Simulation summary

compound; symmetry; measured; theory; atomic volume [A^3/atom]
In2YAlN4; P3m1; -; PET-OMat-S (machine-learned potential); 15.3
rhombohedral TiIrO3; R3c, No. 161; -; MACE-MPA-0 (machine-learned potential); 10.6
SrAg4Au; P-6m2; -; PET-OMAD-S (machine-learned potential); 20.7
α-Bi2Pd; C2/m, No. 12; volume 24.95 Å³/atom (diffraction); SevenNet-l3i5 (machine-learned potential); 26.1
cubic PbGe; F-43m, No. 216; -; PBE; 33.4
luzonite-type Al0.25Ga0.75As; -; -; PBEsol; 23.0
rhombohedral ordered Sc0.75In0.25N; R-3m, No. 166; -; PBEsol; 11.5
triclinic ordered Si0.5Ge0.5CO4; P1, No. 1; -; MACE-MPA-0 (machine-learned potential); 12.9